| formula | space group | case | experiment | method | result |
|---|---|---|---|---|---|
| CrSi2-type HfSn2 | - | +2.4% biaxial strain parallel to (0001) | - | r2SCAN | density of states within about 0.2 eV of the Fermi level 0.412 states/eV per atom; mean in-plane stress, positive in tension 4.806 GPa |
| cubic BZO | #221 | - | band gap 4.93 eV (powder, diffuse reflectance) | GW (G0W0@PBEsol) | calculated band gap 4.73 eV |
| Mo3ReS8 | P-6m2 | - | - | r2SCAN | magnetic moment 0.07 μB/atom |
| ZnGeN2 | P3m1 | on the lattice of ZnSiN2 | - | revPBE+D3(BJ) | elastic constant C44 29.76 GPa; Poisson's ratio (Hill average) 0.393; longitudinal speed of sound in a polycrystal 7.070 km/s; transverse speed of sound in a polycrystal 2.969 km/s; elastic Debye temperature 458.1 K |